Calculated properties

trigonal In2B2N3P (P3m1) | LDA (remark: doubtful: it includes the strain energy of another functional's geometry) | formation energy 0.0 eV per atom
monoclinic GaVTe4 (P2/m), uniaxial strain ∥ [001]: -1.5% | PBE+D3(BJ) | longest distance from V to its first shell of neighbours 2.709 Å
Sr3Ti2NbO9 (P4/mmm) | LDA | density of states within about 0.4 eV of the Fermi level 0.163 states/eV per atom
Ta2O5 (I4/mmm), at 2.5 GPa | HSE06@PBE | calculated smallest direct gap 3.508 eV [experimental value: Ta2O5 (Amm2) at ambient pressure: band gap = 4.0 eV (powder, diffuse reflectance)]